formula	symmetry	system	theory	remark	result	measured
Ti2CaPbO6	P4/mmm	-	MACE-MPA-0 (machine-learned potential)	-	ΔH_f -2.83 eV per atom	-
epsilon1-copper germanide	Pmmn	+2.4% [001]/[100] shear strain	DFT-PBEsol	-	average nearest-neighbor distance ⟨d_NN⟩ 2.538 Å; shortest bond length from Ge to its first coordination sphere 2.542 Å; distance from Ge to its farthest first-shell neighbor 2.646 Å	-
lanthanum yttrium sulfide	P3m1	-	GW (G₀W₀@PBE)	-	theoretical minimum vertical band gap 3.076 eV	LaYS3 (P21/m): band gap 2.0 eV (at an unstated temperature)
CoCu	Cm	-	DFT-PBE	-	ΔH_f 0.13 eV per atom	-
Au2SiP2	Cmcm	-	DFT-r2SCAN	without LO-TO splitting	highest-frequency Γ mode without LO–TO splitting 569 cm⁻¹	-
glaserite-type K3NaSe2O8	P-3m1	-1.5% uniaxial strain along [1-100]	SCAN	-	electron effective mass m* 0.56 m_0	-
CdSc2Te4	I-4	-1.5% uniaxial strain along [001]	DFT-r2SCAN	-	electron effective mass m* 0.57 m_0	-
ordered Si0.5Sn0.5	P-6m2	-	DFT (LDA)	-	θ_D from elastic constants 335.1 K	-
L12 PdCu3	Pm-3m	+1% biaxial strain in the (111) plane	PET-OMAD-S (machine-learned potential)	without LO-TO splitting	highest-frequency Γ mode without LO–TO splitting 243 cm⁻¹	-
MoAg6	Fm-3m	-1.5% uniaxial strain along [111]	DFT-PBE	-	net magnetization 0.58 μB/atom	-
ilmenite-type lithium niobate	-	12 GPa	DFT-PBEsol	-	minimum optical phonon frequency ω_min at the Γ point (imaginary modes negative) 178.8 cm⁻¹	-
cubic zinc sulphide	-	biaxial ε_∥ = +1%, (111) plane	WC	-	mean atomic volume 20.0 Å3/atom	unstrained ZnS (F-43m): volume 19.09 Å³/atom (diffraction)
CsNaSe	P4/nmm	-	PET-MAD-S 1.6 (machine-learned potential)	-	ΔH_f -0.98 eV per atom	-
gallium(III) oxide	Ia-3	10 GPa	DFT-PBE	-	mean atomic volume 9.9 Å3/atom	Ga2O3 (C2/m) at ambient pressure: volume 10.44 Å³/atom (273 K, diffraction)
InLi3	I4/mmm	-	DFT-PBE	-	elastic stiffness c44 28.22 GPa	-
SnFe2PbO6	R3	-	DFT-PBE	-	ΔH_f -1.27 eV per atom	-
Cd5ZnS5Se	P2	+3% uniaxial strain along [001]	DFT-PBEsol	-	m_h* (harmonic average over directions) 0.258 m_0; energy relative to the unstrained structure 2.420 meV per atom; uniaxial stress (tension positive) 1.164 GPa	-
TiMoN	P3m1	-	DFT-PBEsol	-	minimum optical phonon frequency ω_min at the Γ point (imaginary modes negative) 197.7 cm⁻¹	-
cubic niobium nitride	-	-	PBE+SOC	-	density of states within about 0.2 eV of the Fermi energy 0.444 states/eV per atom; avg. Fermi velocity v_F 8.609 10⁵ m/s	-
InAlAsSb	P3m1	-	r2SCAN+D4	-	minimum optical phonon frequency ω_min at the Γ point (imaginary modes negative) 46.04 cm⁻¹	-
Al4NiPt2Co	I4mm	-	PET-OMat-S (machine-learned potential)	-	Hill shear modulus 48.62 GPa; Hill Young's modulus E_H 132.4 GPa; elastic stiffness c11 233.0 GPa; elastic stiffness c12 81.71 GPa; elastic stiffness c13 158.8 GPa; elastic stiffness c33 195.5 GPa	-
Mn2SeTe	P-6m2	-	MACE-MPA-0 (machine-learned potential)	-	mean atomic volume 21.8 Å3/atom	-
rutile-type iron(II) fluoride	-	-1% uniaxial deformation along [100]	PET-OMat-S (machine-learned potential)	-	energy relative to the unstrained structure 0.198 meV per atom; uniaxial stress (tension positive) -0.488 GPa	-
Al4Hf3C6	R-3m	-1.5% biaxial strain in the (0001) plane	DFT-PBEsol	-	density of states within about 0.4 eV of the Fermi energy 0.139 states/eV per atom; energy relative to the unstrained structure 8.547 meV per atom; half-trace of the in-plane stress tensor (compression negative) -7.952 GPa	-
hafnium germanate	I-4m2	6 GPa	AM05	-	mean atomic volume 12.0 Å3/atom	HfGeO4 (I41/a) at ambient pressure: volume 10.34 Å³/atom (diffraction)
CaAgAs	P63/mmc	on the lattice of SrAgAs	DFT-PBEsol	-	theoretical bandgap 0.00 eV	-
Ge2BiSbTe5	R3m	+1.6% (0001) biaxial strain, out-of-plane dimension fixed	rev-vdW-DF2	-	average nearest-neighbor distance ⟨d_NN⟩ 2.992 Å; shortest bond length from Bi to its first coordination sphere 3.099 Å; distance from Bi to its farthest first-shell neighbor 3.228 Å	-
AlAuS2	P6_3/mmc	-	DFT-PBE	-	minimum optical phonon frequency ω_min at the Γ point (imaginary modes negative) 36.42 cm⁻¹	-
InCoAu2	P3m1	-	DFT-PBEsol	-	ΔH_f 0.20 eV per atom	-
BaSrSi4	P-3m1	-	r2SCAN+rVV10	-	ΔH_f -0.45 eV per atom	-
Ga6Fe6Hf	Immm	-	DFT (LDA)	-	density of states within about 0.4 eV of the Fermi energy 0.688 states/eV per atom; spin polarization near E_F -27.60 %; largest local magnetic moment (spin contribution) 1.601 μ_B	-
Zn3Cd3S5Se	Pmm2	-	RPBE	-	ΔH_f -0.51 eV per atom	-